| compound | symmetry | system | functional | remark | highest-frequency Γ mode without LO–TO splitting [cm⁻¹] | experimental value |
|---|---|---|---|---|---|---|
| PdCo3Ni3 | R3m | - | SevenNet-0 (machine-learned potential) | without LO-TO splitting | 289 | - |
| rhombohedral intermetallic Sc4RuAu2Ga | R-3m | - | GGA-PBEsol | without LO-TO splitting | 243 | - |
| trigonal S3 Se2 Te1 Ti3 | P3m1 | - | GFN1-xTB (tight binding) | doubtful: it relaxed to a cell whose proportions differ from the given one's by over 8%; without LO-TO splitting | 359 | - |
| double perovskite BYNO | - | +1.6% equibiaxial strain in (001) | PET-OMAD-S (machine-learned potential) | without LO-TO splitting | 769 | unstrained Ba2YNbO6 (Fm-3m): highest zone-centre phonon 806 cm⁻¹ (powder, Raman) |
| tetragonal intermetallic Ta8Ru3Zn | P4/mmm | - | GGA-PBEsol | without LO-TO splitting | 218 | - |
| trigonal Ti3Nb3C4 (titanium niobium carbide) | P3m1 | - | PET-OMat-S (machine-learned potential) | without LO-TO splitting | 639 | - |
| Al5P2As2Sb | C2 | - | MACE-MPA-0 (machine-learned potential) | without LO-TO splitting | 387 | - |
| trigonal CsTlHg2Sb2 (cesium thallium mercury antimonide) | P-3m1 | - | MACE-MPA-0 (machine-learned potential) | without LO-TO splitting | 134 | - |
| tetragonal intermetallic Y2PdZn | P4/mmm | - | HSE | without LO-TO splitting | 174 | - |
| tetragonal Bi1 P1 Tl2 | I-42d | - | PET-OMAD-S (machine-learned potential) | without LO-TO splitting | 266 | - |
| Rh4CoAl5 | P4/mmm | - | HSE | without LO-TO splitting | 420 | - |
| tetragonal Gd3Si2 (gadolinium silicide) | P4/mbm | - | PET-OMat-S (machine-learned potential) | without LO-TO splitting | 327 | - |